Computed values

Al8P4As3Sb (P3m1) by MACE-MPA-0 (machine-learned potential) -> lowest ω_opt(Γ) (< 0 if imaginary) 36.09 cm-1
C40 TaSi₂ by SevenNet-0 (machine-learned potential) -> V/N 14.7 Å³/atom [measured: volume = 14.47 Å³/atom (diffraction)]
Li₃PSe₄ (Pmn2₁) by HSE06 hybrid DFT (remark: doubtful) -> average electron effective mass 0.65 m₀
LuGaF₆ (R3̄) by r2SCAN meta-GGA -> D_calc 5.238 g/cm^3, ⟨d⟩ from the Lu site to its 6 NNs 2.143 Å
NbMoSe₄ (P3̄m1), -2% [112̄0] uniaxial strain by r2SCAN+D3(BJ) -> average strain perpendicular to the loading direction 0.416 %
Zr₆CSn (R3̄) by r2SCAN meta-GGA -> V/N 21.0 Å³/atom
ScHfNO₂ (I2₁2₁2₁), +2% equibiaxial strain in (001), other strain components zero by r2SCAN meta-GGA -> harmonic mean of the directional hole effective masses 0.976 m₀, strain-induced change in total energy 14.96 meV per atom, average of the two in-plane principal stresses (tension taken as positive) 9.849 GPa
Pb4CdS2Te3 (Cm), at 2 GPa by r2SCAN meta-GGA -> longest Te bond length in the first coordination shell 3.749 Å, ΔV/V -4.821 %
Pb4Zn4Se7Te (P3m1) by r2SCAN0 -> calculated bandgap energy 1.09 eV
rhombohedral LaAlO₃, +1% biaxial strain parallel to (101̄0) by DFT (PBEsol) -> V/N 10.9 Å³/atom [measured: unstrained LaAlO3 (R-3c): volume = 10.85 Å³/atom (diffraction)]
AgNaIn₂S₄ (I4̄2m) by DFT-LDA (remark: doubtful: it includes the strain energy of another functional's geometry) -> heat of formation -0.68 eV per atom
Hf3PtSe8 (P-1), P-1 order by PET-OMAD-S+D3(BJ) (machine-learned potential) -> V/N 21.6 Å³/atom
Nb₂W₃ (R3̄m) by DFT (PBEsol) -> mean density of states in a window of roughly ±0.2 eV centred on EF 0.498 states/eV per atom
AgAuCu₂In₈ (I4/mmm) by DFT (PBEsol) -> mean density of states in a window of roughly ±0.4 eV centred on EF 0.350 states/eV per atom
Ca₆SnSiO₂ (P4/mmm) by SevenNet-l3i5 (machine-learned potential) -> lowest ω_opt(Γ) (< 0 if imaginary) 54.45 cm-1
Ca₂Zn₄AlGa₃ (C222) by HSE06 hybrid DFT -> heat of formation -0.31 eV per atom
Au₂In (P6₃/mmc) by r2SCAN meta-GGA -> mean density of states in a window of roughly ±0.2 eV centred on EF 0.252 states/eV per atom
Mg₃TiRh₄ (P4/mmm) by r2SCAN-L -> heat of formation -0.66 eV per atom
C₆H₄BrNO₂ (P1), under 2 GPa by r2SCAN+D3(BJ) -> calculated bandgap energy 3.17 eV
TaAg4 (C2/m) by DFT (PBEsol) -> ⟨d⟩ from the Ta site to its 12 NNs 2.860 Å
TiFe₂Al (P4/mmm), -0.75% biaxial strain parallel to (100) by WC -> calculated bandgap energy 0.00 eV
MnPdN₂ (I4̄2d), -3.6% [100] uniaxial strain by PET-MAD-S 1.6 (machine-learned potential) -> V/N 11.1 Å³/atom
SnIBr₂ (C2/m), -2% biaxial strain parallel to (001) by r2SCANh -> calculated bandgap energy 2.90 eV
Ce₄CuPt₃In₂ (Amm2) by MS1 -> heat of formation -0.85 eV per atom
RePt₃O₆ (Cmmm) by HSE06 hybrid DFT -> V/N 11.2 Å³/atom
PdNi2Al (P4/mmm) by DFT (PBEsol) -> heat of formation -0.48 eV per atom
VB₄ (Immm), same cell size and shape as NbB₄ by DFT (PBEsol) -> mean density of states in a window of roughly ±0.2 eV centred on EF 0.367 states/eV per atom
In₃Al₂Sb₄As (Imm2) by PET-OMat-S (machine-learned potential) -> B0 44 GPa
Mg2ZnSe2Te (Cmc21) by LMBJ -> average electron effective mass 0.23 m₀
LiNaAl₂Se₄ (Pmm2) by HSE06 hybrid DFT -> V/N 24.8 Å³/atom
ScMo₂AlIn₃ (Cm) by DFT (PBEsol) -> V/N 18.8 Å³/atom
Cr₄Fe₂AlGa (Pmmn), -1% biaxial strain parallel to (010) by DFT (PBEsol) -> V/N 11.1 Å³/atom